Computed values

Compound  Space group  Case  Theory  Remark  Result  experimental value
AlPt  P63/mmc, no. 194  -  r2SCAN meta-GGA  -  modulus of rigidity (G) 40 GPa; Young's modulus (Y) 110 GPa  -
MgO2Zn  I41/amd, no. 141  -  the RPA on two polymorphs (on r2SCAN's orbitals)  -  energy above the other polymorph in the random phase approximation 0.0 meV atom⁻¹  -
AgLi2Sb  F-43m, no. 216  -  r2SCAN+rVV10  -  mean atomic volume 17.9 Å³ per atom  volume = 17.83 Å³/atom (diffraction)
Mg2CdS3  P-3m1  (10-13) surface  r2SCAN meta-GGA  -  specific surface energy 0.58 J/m2  -
Ga2Hg6Se9  P-4n2, no. 118  -  HSE06 hybrid DFT  -  magnetization M 0.00 Bohr magnetons per atom  -
KNa2Sb  Fm-3m, no. 225  (111)-oriented surface  r2SCAN+rVV10  may be polar  specific surface energy 0.55 J/m2  -
ThSiC2  P21/c  -  HSE06 hybrid DFT  -  computed minimum direct band gap 1.93 eV; computed fundamental gap including spin–orbit effects 1.64 eV  -
triclinic BiNbO4  -  -  G0W0 with spin-orbit coupling  -  computed bandgap energy 4.01 eV  band gap = 3.36 eV (powder, diffuse reflectance)